DFT results

Q: What does DD-r2SCANH with spin-orbit coupling give for marcasite-type ruthenium diarsenide (space group #58)?
A: The theoretical bandgap is 0.8 eV.
As measured, it has a band gap of 0.69 eV (powder, temperature-dependent resistivity).

Task: estimate the G0W0 with spin-orbit coupling result for Al5La2O24Sr6Ta3 (space group #166).
Answer: theoretical bandgap 5.7 eV

Task: estimate the r²SCAN result for sodium selenite (Na2SeO3) (space group #147) (ISPIN = 1).
Answer: theoretical bandgap 4.6 eV

Q: What does r²SCAN give for delafossite copper scandium oxide (space group #166)?
A: The theoretical bandgap is 2.5 eV.
Measurements on it find an optical gap of 3.88 eV (3-layer polytype, powder, UV-vis absorption spectra).

Q: What does r²SCAN give for La2PuO6 (space group Immm)?
A: The theoretical bandgap is 0.4 eV.

Task: estimate the r2SCANh result for AsCa8In15O32 (space group #166) (ISPIN = 1).
Answer: theoretical bandgap 2.1 eV

Q: What does r²SCAN give for Na2O10Sm2Ti3 (space group #139) (remark: 4f levels left out)?
A: The theoretical bandgap is 2.5 eV.

Q: What does G0W0 with spin-orbit coupling give for Cd2Sn2BiP3 (space group C2)?
A: The theoretical bandgap is 0.3 eV.